## VZrN<sub>2</sub> in P4/mmm, no. 123
PBEsol results
elastic stiffness coefficient c<sub>12</sub>: 224.1 GPa
elastic stiffness coefficient c<sub>13</sub>: 88.51 GPa
elastic stiffness coefficient c<sub>33</sub>: 551.5 GPa
elastic stiffness coefficient c<sub>44</sub>: 120.5 GPa
maximum atom-resolved spin moment: 0.646 Bohr magnetons
Hill-averaged Poisson ratio: 0.246

## SnMnRu<sub>2</sub> in Fm-3m, no. 225
r2SCAN results
remark: not the ground state
elastic stiffness coefficient c<sub>12</sub>: 151.7 GPa
elastic stiffness coefficient c<sub>44</sub>: 124.7 GPa
maximum atom-resolved spin moment: 3.546 Bohr magnetons
Hill-averaged Poisson ratio: 0.283
longitudinal sound velocity v<sub>l</sub> (polycrystalline): 5.706 km s⁻¹
polycrystalline shear wave velocity: 3.138 km s⁻¹
experiment: ordered moment 3.4 μB (for Mn, 15 K, neutron powder diffraction)

## fcc Ni
LDA results
elastic stiffness coefficient c<sub>12</sub>: 212.1 GPa
elastic stiffness coefficient c<sub>44</sub>: 156.3 GPa
maximum atom-resolved spin moment: 0.622 Bohr magnetons
Hill-averaged Poisson ratio: 0.309
longitudinal sound velocity v<sub>l</sub> (polycrystalline): 6.509 km s⁻¹
polycrystalline shear wave velocity: 3.422 km s⁻¹
experiment: C12 150 GPa (10 MHz pulse-echo), C44 124.7 GPa (single crystal, 293 K, adiabatic), ordered moment 0.6 μB (fcc, for Ni, 0 K, neutron diffraction), Poisson's ratio 0.3 (annealed), longitudinal speed of sound 6.04 km/s (polycrystal, 295 K), transverse speed of sound 2.96 km/s (from measured elastic properties)

## Co<sub>3</sub>Nb in Pm-3m, no. 221, keeping the NbZn<sub>3</sub> lattice
PBEsol results
elastic stiffness coefficient c<sub>12</sub>: 50.75 GPa
elastic stiffness coefficient c<sub>44</sub>: 74.35 GPa
maximum atom-resolved spin moment: 0.812 Bohr magnetons
Hill-averaged Poisson ratio: 0.206
longitudinal sound velocity v<sub>l</sub> (polycrystalline): 4.281 km s⁻¹
polycrystalline shear wave velocity: 2.606 km s⁻¹

## rutile HfO2 in P42/mnm
r2SCAN results
remark: doubtful
elastic stiffness coefficient c<sub>12</sub>: 200.0 GPa

## bcc Fe in Im-3m, no. 229
PBEsol results
elastic stiffness coefficient c<sub>12</sub>: 172.7 GPa
elastic stiffness coefficient c<sub>44</sub>: 122.0 GPa
maximum atom-resolved spin moment: 2.226 Bohr magnetons
Hill-averaged Poisson ratio: 0.304
longitudinal sound velocity v<sub>l</sub> (polycrystalline): 6.462 km s⁻¹
polycrystalline shear wave velocity: 3.426 km s⁻¹
experiment: C12 146 GPa (α, 298 K), C44 116 GPa (α (ferrite), single crystal), ordered moment 2.2 μB (bcc, for Fe, 0 K, neutron diffraction), Poisson's ratio 0.291 (bcc), longitudinal speed of sound 5.97 km/s (polycrystal, 300 K, inelastic X-ray scattering), transverse speed of sound 3.23 km/s (293 K, isotropic solid)

## Heusler Co2MnGa in Fm-3m
PBEsol results
elastic stiffness coefficient c<sub>12</sub>: 193.9 GPa
elastic stiffness coefficient c<sub>44</sub>: 159.8 GPa
maximum atom-resolved spin moment: 2.573 Bohr magnetons
Hill-averaged Poisson ratio: 0.314
longitudinal sound velocity v<sub>l</sub> (polycrystalline): 6.255 km s⁻¹
polycrystalline shear wave velocity: 3.259 km s⁻¹
experiment: ordered moment 3 μB (L21, for Mn)

## beta-Co
PBE results
elastic stiffness coefficient c<sub>12</sub>: 171.3 GPa
elastic stiffness coefficient c<sub>44</sub>: 144.2 GPa
maximum atom-resolved spin moment: 1.669 Bohr magnetons
Hill-averaged Poisson ratio: 0.294
longitudinal sound velocity v<sub>l</sub> (polycrystalline): 6.196 km s⁻¹
polycrystalline shear wave velocity: 3.349 km s⁻¹
experiment: C12 160 GPa (298 K), C44 92 GPa (298 K), Poisson's ratio 0.337 (β (fcc), 298 K); Co (P63/mmc): longitudinal speed of sound 5.73 km/s (polycrystal), transverse speed of sound 3000 m/s; Co (cubic close-packed (fcc), nanocrystalline, Fm-3m): ordered moment 1.8 μB (film, 21.6 nm, for Co, 300 K, SQUID magnetometry)

## L12 FePd<sub>3</sub> in Pm-3m, no. 221
PBE results
elastic stiffness coefficient c<sub>12</sub>: 141.0 GPa
elastic stiffness coefficient c<sub>44</sub>: 91.38 GPa
maximum atom-resolved spin moment: 3.293 Bohr magnetons
Hill-averaged Poisson ratio: 0.326
longitudinal sound velocity v<sub>l</sub> (polycrystalline): 4.927 km s⁻¹
polycrystalline shear wave velocity: 2.505 km s⁻¹
experiment: C44 90 GPa (L12 ordered (Cu3Au type), 80 K), ordered moment 2.86 μB (Cu3Au type, for Fe)

## L12 FeNi<sub>3</sub> in Pm-3m, no. 221
PBE results
elastic stiffness coefficient c<sub>12</sub>: 157.0 GPa
elastic stiffness coefficient c<sub>44</sub>: 132.3 GPa
maximum atom-resolved spin moment: 2.885 Bohr magnetons
Hill-averaged Poisson ratio: 0.288
longitudinal sound velocity v<sub>l</sub> (polycrystalline): 6.173 km s⁻¹
polycrystalline shear wave velocity: 3.366 km s⁻¹
experiment: C12 148 GPa (298 K), C44 123 GPa (rectangular parallelepiped resonance), ordered moment 2.97 μB (Cu3Au type, for Fe, ordered, neutron diffraction)

## Fe<sub>3</sub>Pd in Fm-3m, no. 225
PBEsol results
elastic stiffness coefficient c<sub>12</sub>: 177.3 GPa
elastic stiffness coefficient c<sub>44</sub>: 101.3 GPa

## PdCo3 in Pm-3m
PBEsol results
elastic stiffness coefficient c<sub>12</sub>: 174.8 GPa
elastic stiffness coefficient c<sub>44</sub>: 149.4 GPa
maximum atom-resolved spin moment: 1.749 Bohr magnetons
Hill-averaged Poisson ratio: 0.288
longitudinal sound velocity v<sub>l</sub> (polycrystalline): 5.987 km s⁻¹
polycrystalline shear wave velocity: 3.267 km s⁻¹

## argutite (GeO<sub>2</sub>), at 8 GPa
PBE+D3(BJ) results
remark: doubtful
elastic stiffness coefficient c<sub>12</sub>: 221.8 GPa
elastic stiffness coefficient c<sub>33</sub>: 555.7 GPa
experiment: GeO2 (P42/mnm) at ambient pressure: C33 599.4 GPa (single crystal, ultrasonics); GeO2 (rutile structure, P42/mnm) at ambient pressure: C12 188.2 GPa (298 K)

## Ru<sub>3</sub>Ag in Pm-3m, no. 221
PBEsol results
elastic stiffness coefficient c<sub>12</sub>: 203.1 GPa
elastic stiffness coefficient c<sub>44</sub>: 144.0 GPa
maximum atom-resolved spin moment: 0.480 Bohr magnetons
Hill-averaged Poisson ratio: 0.302
longitudinal sound velocity v<sub>l</sub> (polycrystalline): 5.928 km s⁻¹
polycrystalline shear wave velocity: 3.155 km s⁻¹

## MnTe in Fm-3m
r2SCAN results
elastic stiffness coefficient c<sub>12</sub>: 32.38 GPa
elastic stiffness coefficient c<sub>44</sub>: 29.06 GPa
maximum atom-resolved spin moment: 4.602 Bohr magnetons
Hill-averaged Poisson ratio: 0.263
longitudinal sound velocity v<sub>l</sub> (polycrystalline): 3.945 km s⁻¹
polycrystalline shear wave velocity: 2.236 km s⁻¹
experiment: MnTe (NiAs type, P63/mmc): ordered moment 5 μB (for Mn); MnTe (hexagonal, P63/mmc): longitudinal speed of sound 3.42 km/s (82 K, in 40 kOe magnetic field), transverse speed of sound 1.83 km/s (81 K, in 40 kOe magnetic field)

## MnHg in P4/mmm, on the lattice of PdHg
r2SCAN results
elastic stiffness coefficient c<sub>12</sub>: 65.56 GPa
elastic stiffness coefficient c<sub>13</sub>: 95.10 GPa
elastic stiffness coefficient c<sub>33</sub>: 116.0 GPa
elastic stiffness coefficient c<sub>44</sub>: 53.16 GPa
maximum atom-resolved spin moment: 4.044 Bohr magnetons
Hill-averaged Poisson ratio: 0.352
experiment: unstrained MnHg (Pm-3m): ordered moment 3.7 μB (powder, for Mn, neutron diffraction)